Calculated properties

With GGA-PBEsol, we obtain for ordered ZnS0.25Se0.75 (space group P3m1) a density of 5.094 g/cm³, a mean distance to the nearest neighbour of 2.394 Å, a lattice constant a of 3.932 Å, a lattice constant c of 12.92 Å and a mean distance from the Zn site to its 4 nearest neighbours of 2.413 Å. Calculations on CoNiSi2 (space group Pmc21) (+0.5% biaxial strain in the (001) plane) with GFN1-xTB (tight binding) yield a volume of 13 Å³/atom. Calculations on SrMg5P4 (space group P-3m1) (+1.5% shear strain between [11-20] and [0001]) with HSE yield a mean distance to the nearest neighbour of 2.633 Å, a shortest distance from P to its first shell of neighbours of 2.549 Å and a longest distance from P to its first shell of neighbours of 2.900 Å. Calculations on TiTa2RhAl8 (space group Pmm2) with TASK yield a density of states within about 0.4 eV of the Fermi level of 0.395 states/eV per atom. Calculations on SrAg2SiTe3Se (space group P1) with MACE-MPA-0+D3(BJ) (machine-learned potential) yield a volume of 27 Å³/atom. With SCAN, we obtain for Pb2MgSbAs (space group Cmc21) (remark: doubtful: it includes the strain energy of another functional's geometry) a formation energy of -0.1 eV/atom. With CHGNet 0.3.0 (machine-learned potential), we obtain for SrSc2FeO6 (space group R-3) (remark: without LO-TO splitting) a highest zone-center phonon frequency of 568 cm-1. Calculations on CaPb2S3 (space group P-3m1) with DFT-LDA yield a volume of 24 Å³/atom. Calculations on Cd3HgSeTe3 (space group P3m1) with r2SCAN0 yield a theoretical smallest direct gap of 1.654 eV. With GGA-PBEsol, we obtain for NbPt (space group Pmma) a transverse speed of sound in a polycrystal of 2.840 km/s and an elastic Debye temperature of 375.6 K. Calculations on IrAl2 (space group Fm-3m) (-2% uniaxial strain along [111]) with HSE yield a density of states within about 0.2 eV of the Fermi level of 0.352 states/eV per atom and a mean Fermi velocity of 10.15 10⁵ m/s. With r²SCAN, we obtain for Ga4P2AsSb (space group P3m1) (+1.5% biaxial strain in the (0001) plane) a volume of 23 Å³/atom. Calculations on Pd6AgAl2 (space group Fmmm) with r2SCAN+rVV10 yield a density of states within about 0.2 eV of the Fermi level of 0.326 states/eV per atom. With GGA-PBEsol, we obtain for Ti6CrNi5 (space group Cmmm) a theoretical band gap of 0.0 eV. Calculations on FeB-type ZrGe with SCAN yield a volume of 19 Å³/atom. Calculations on HfPtIn5 (space group P4/mmm) with DFT-LDA yield a density of states within about 0.2 eV of the Fermi level of 0.446 states/eV per atom. With vdW-DF3-opt2, we obtain for In2NP (space group P3m1) (P3m1 order with 38% unlike pairs) (remark: doubtful: it includes the strain energy of another functional's geometry) a formation energy of 0.0 eV/atom. Calculations on K2Li2HfS4 (space group C2/m) (+2.25% shear strain between [010] and [001]) with GGA-PBEsol yield an energy relative to the unstrained cell of 0.509 meV/atom and a shear stress of 0.349 GPa. With HSE, we obtain for Eu2Zn7Al (space group P-4m2) (+1% uniaxial strain along [110]) a volume of 21 Å³/atom. Calculations on Mn2CrGeS6 (space group R3) with GGA-PBEsol yield a volume of 16 Å³/atom. With GGA-PBEsol, we obtain for PtPd2Tl (space group P4/mmm) a density of states within about 0.2 eV of the Fermi level of 0.891 states/eV per atom and a mean Fermi velocity of 3.320 10⁵ m/s. With rSCAN, we obtain for Ti4IrRh3As4 (space group P-43m) a hole mass (harmonic mean over directions) of 0.526 m_e. Calculations on CsNaOsO4 (space group I-4) (-1% uniaxial strain along [001]) with HSE yield a mean transverse strain of 0.315 %. With DFT-LDA, we obtain for Hf2CN (space group P4/nmm) a theoretical band gap of 0.0 eV. With MS2, we obtain for TaCoNiGa (space group F-43m) (on the lattice of TaCoNiAl) a net magnetic moment of 0.4 μB/atom. With r2SCAN+rVV10, we obtain for Sn2ZrS3Te3 (space group P3m1) (+0.8% uniaxial strain along [11-20]) a mean transverse strain of -0.218 %. With r²SCAN, we obtain for Cs2Cu2ZrTe4 (space group P2) (C222 order with 50% unlike pairs) a lattice constant a of 6.258 Å, a lattice constant b of 6.325 Å, a lattice constant c of 8.470 Å, a density of 5.300 g/cm³ and a mean distance to the nearest neighbour of 2.947 Å. With DFT-LDA, we obtain for PbGeSeO6 (space group P312) (-0.75% uniaxial strain along [0001]) a theoretical smallest direct gap of 1.862 eV. Calculations on Be2ZnSe2Te (space group I-4m2) with HSE yield a theoretical band gap of 2.9 eV. Calculations on NaFeO2 (space group P2/c) with HSE yield a net magnetic moment of 0.0 μB/atom. In the lab, NaFeO2 (R-3m) shows a saturation moment per atom of 1.25 μB (in a saturating field, pulsed-field magnetization to 25 T). With r²SCAN, we obtain for SnCd3Se4 (space group I4/mmm) a density of 6.670 g/cm³, a mean distance to the nearest neighbour of 2.845 Å, a lattice constant a of 5.786 Å, a lattice constant c of 11.48 Å and a mean distance from the Cd site to its 6 nearest neighbours of 2.877 Å. Calculations on TiRuAl (space group Amm2) (+3% uniaxial strain along [001]) with r²SCAN yield a density of states within about 0.4 eV of the Fermi level of 0.922 states/eV per atom, an energy relative to the unstrained cell of 7.552 meV/atom and a uniaxial stress, positive in tension of 5.421 GPa.